DFT results

Task: estimate the GGA-PBE result for orthorhombic CsErZnTe3 in Cmcm.
Answer: atomic volume 37.2 A^3/atom
Experiment gives it a volume of 35.01 Å³/atom (153 K, diffraction).

Task: estimate the r²SCAN, at 300 K with vibrations result for scheelite-type lead(II) molybdate.
Answer: atomic volume 15.2 A^3/atom
Measurements on it find a volume of 14.90 Å³/atom (diffraction).

Task: estimate the GGA-PBE result for tetragonal PTO.
Answer: atomic volume 14.1 A^3/atom
Experimentally, it has a volume of 12.66 Å³/atom (90 K, diffraction).

Task: estimate the HSE06+D3 result for 1T-VSe2 in P-3m1.
Answer: atomic volume 19.0 A^3/atom

Task: estimate the optB86b-vdW result for livingstonite (HgSb4S8).
Answer: atomic volume 23.9 A^3/atom
As measured, it has a volume of 24.06 Å³/atom (diffraction).

Q: What does vdW-DF2 give for hexagonal ZrIrSn in P-62c?
A: The atomic volume is 21.0 A^3/atom.
When ZrIrSn (P-62m) is measured, the volume is 18.88 Å³/atom (diffraction).

Task: estimate the PET-OMat (a learned potential that was trained on PBE), at its own relaxed structure and not DFT's result for delta-NbNi3.
Answer: atomic volume 12.4 A^3/atom
In experiments on it, the volume is 12.44 Å³/atom (diffraction).

Task: estimate the vdW-DF-cx result for cesium bismuth bromide perovskite.
Answer: atomic volume 38.1 A^3/atom
Experimentally, Cs3Bi2Br9 (P-3m1) has a volume of 38.79 Å³/atom (diffraction).

Task: estimate the rev-vdW-DF2 result for orthorhombic Tl3PS4 (thallium tetrathiophosphate) in Pnma.
Answer: atomic volume 27.0 A^3/atom
In experiments on Tl3PS4 (Pnma), the volume is 26.53 Å³/atom (diffraction).

Task: estimate the r²SCAN result for chalcopyrite AgFeSe2 in I-42d.
Answer: atomic volume 24.0 A^3/atom

Q: What does MS2 give for cubic CeB6 (cerium hexaboride) in Pm-3m?
A: The atomic volume is 9.9 A^3/atom.
Measurements on it find a volume of 10.11 Å³/atom (100 K, diffraction).

Q: What does AM05 give for Cr7C3 in Pnma?
A: The atomic volume is 9.1 A^3/atom.
As measured, it has a volume of 9.63 Å³/atom (diffraction).